DFT results

KAg3GaTa3O12 (R-3); DFT (r2SCAN); heat of formation -2.07 eV per atom
tetragonal LiBC (No. 109); DFT (r2SCAN); heat of formation -0.05 eV per atom
orthorhombic Cs$_3$Ba(PO$_4$)Te (No. 26); hybrid DFT (HSE06); heat of formation -2.19 eV per atom
tetragonal Zr$_7$RhInAl (No. 99); DFT (r2SCAN); heat of formation -0.34 eV per atom
orthorhombic Li$_6$MgTe$_4$ (No. 63); r2SCAN+rVV10; heat of formation -1.13 eV per atom
orthorhombic ZnBe$_3$Te$_4$ (No. 31); hybrid DFT (HSE06); heat of formation -0.51 eV per atom
Nd2O3 (P-3m1); DFT (r2SCAN); heat of formation -3.61 eV per atom [experimental value: formation enthalpy -3.748 eV/atom (powder, 298 K, solution calorimetry)]
cubic Y$_3$Ga$_3$Ir$_2$O$_{12}$ (No. 230); DFT (r2SCAN); heat of formation -2.42 eV per atom
MnAs2O6 (P63/mcm); r2SCAN+U; heat of formation -1.63 eV per atom
orthorhombic Ba$_2$ZnS$_3$ (No. 62); DFT (r2SCAN); heat of formation -1.96 eV per atom
monoclinic KAs$_3$O$_5$ (No. 12); DFT (r2SCAN); heat of formation -1.40 eV per atom
orthorhombic Sc$_7$PbB$_{12}$Bi (No. 25); r2SCAN+rVV10; heat of formation -0.80 eV per atom